Simulation summary

r²SCAN+U+rVV10 run on V2SCl3 (C2/c) finished: largest atomic moment = 2.21 μB, magnetisation = 0.00 T, lead of parallel spins over the best other order = -4 meV per magnetic atom
GGA-PBE run on Hf3GeO7 (R3m) finished: net moment = 0.00 μB/atom
r²SCAN run on TiSi2 (I4/mmm) finished: net moment = 0.00 μB/atom
GGA-PBE run on tetragonal Ir8 V1 (I4/mmm) finished: net moment = 0.00 μB/atom
r²SCAN run on hexagonal Lu1 P1 Pt1 (P-6m2) finished: volume = 18.2 Å³/atom
r²SCAN run on tetragonal I1 O4 Rb1 (I4_1/a) finished: net moment = 0.00 μB/atom
r²SCAN run on monoclinic Ce1 O6 Ti2 (C2/c) finished: net moment = 0.00 μB/atom
HSEsol run on tetragonal Pd1 Pt1 S2 (P4_2/m) finished: energy of formation = -0.60 eV/atom
r²SCAN run on rhombohedral Br1 Ca1 Cd1 F3 (R3m) finished: energy of formation = -2.95 eV/atom
r²SCAN+U run on monoclinic Fe1 O8 S2 Tl1 (C2/m) finished: largest atomic moment = 4.06 μB, magnetisation = 0.00 T, lead of parallel spins over the best other order = -9 meV per magnetic atom
HSEsol run on triclinic Bi2 Br7 Cs1 (P-1) finished: net moment = 0.00 μB/atom
HSE06 run on PbHgF3 (P-3m1) finished: net moment = 0.00 μB/atom
r²SCAN+rVV10 run on monoclinic Ag1 Bi1 Se2 (P2_1/m) finished: energy of formation = -0.28 eV/atom; vs measured: Ag1 Bi1 Se2 (P-3m1): formation enthalpy -94.1 kJ/mol (298 K, EMF)
HISS run on RhPSe (Pca21) finished: calculated band gap by HISS = 2.15 eV, calculated excess of the least direct gap over the band gap by HISS = 0.47 eV
r²SCAN+rVV10 run on monoclinic Bi1 I1 O2 Sr1 (C2/m) finished: energy of formation = -2.05 eV/atom
r²SCAN0 run on LiMgCl3 (R-3) finished: energy of formation = -2.16 eV/atom
GGA-PBE run on trigonal Na3InCl6 (P-31c) finished: shear modulus = 7.5 GPa, Young's modulus = 20 GPa
HSEsol run on tetragonal Cd1 Na2 S4 Si1 (I-4) finished: calculated band gap = 3.78 eV
r²SCAN run on tetragonal O9 P2 Ti2 (I4/mmm) finished: volume = 18.3 Å³/atom; vs measured: O9 P2 Ti2 (P-1): volume 14.88 Å³/atom (diffraction)
r²SCAN run on tetragonal Cu1 K1 Mn2 P2 (I4/mmm) finished: volume = 20.6 Å³/atom
r²SCAN run on monoclinic F1 O1 Tl1 (C2/c) finished: net moment = 0.00 μB/atom
r²SCAN run on tetragonal O6 Th1 V2 (P4/mmm) (remark: the magnetic order is undecided) finished: net moment = 0.22 μB/atom
HSE06 run on orthorhombic In1 S1 (Pnnm) finished: calculated band gap = 2.20 eV; vs measured: band gap 2.07 eV (β, orthorhombic, indirect)
r²SCAN+rVV10 run on BiZnO2I (Amm2) finished: net moment = 0.00 μB/atom